Computed values

PET-OMat-S (machine-learned potential) run on TiZrO₄ (Cmmm) finished: volume = 11.9 Å³ per atom
MACE-MPA-0 (machine-learned potential) run on NbMoN₂ (P-6m2) finished: volume = 10.5 Å³ per atom
PET-OMAD-S (machine-learned potential) run on SnPb₃S₂Se₂ (Pmmm), uniaxial strain ∥ [100]: -3% finished: volume = 26.4 Å³ per atom
DFT (PBEsol) run on cooperite (PtS) finished: volume = 18.3 Å³ per atom; vs measured: volume = 18.36 Å³/atom (diffraction)
MACE-MPA-0 (machine-learned potential) run on WNb5 (P2/m) finished: volume = 17.8 Å³ per atom
revTPSS run on α-Sn finished: volume = 35.0 Å³ per atom; vs measured: volume = 34.19 Å³/atom (diffraction)
DFT (PBEsol) run on Zn₂MgO₃ (Cmc2₁), uniaxial strain ∥ [010]: -2% finished: volume = 11.8 Å³ per atom
DFT (PBE) run on InSc₅N₆ (C2/m) finished: volume = 11.8 Å³ per atom